r2SCAN+rVV10 predicts that PtBa₂H (P3̄m1) has a volume of 29.2 Å³ per atom.
r2SCAN meta-GGA predicts that TlKCO₃ (C2/c) has a volume of 16.3 Å³ per atom.
In the lab, Ni3P (I-4) shows a volume of 10.98 Å³/atom (diffraction). DFT (PBE) predicts that Ni₃P (Pm3̄m) has a volume of 10.7 Å³ per atom.
r2SCAN meta-GGA gives AlNbNi₂ (Fm3̄m) a volume of 13.2 Å³ per atom.
HSE06+D3 gives PbGeP₂S₆ (P2₁) a volume of 21.8 Å³ per atom.
r2SCAN+rVV10 gives LuHSe (P4/nmm) a volume of 15.6 Å³ per atom.
HSE06+D3 gives ZrS₂Cl₂ (C2/m) a volume of 22.4 Å³ per atom.
r2SCAN meta-GGA predicts that AuCsF₆ (R3̄) has a volume of 17.9 Å³ per atom.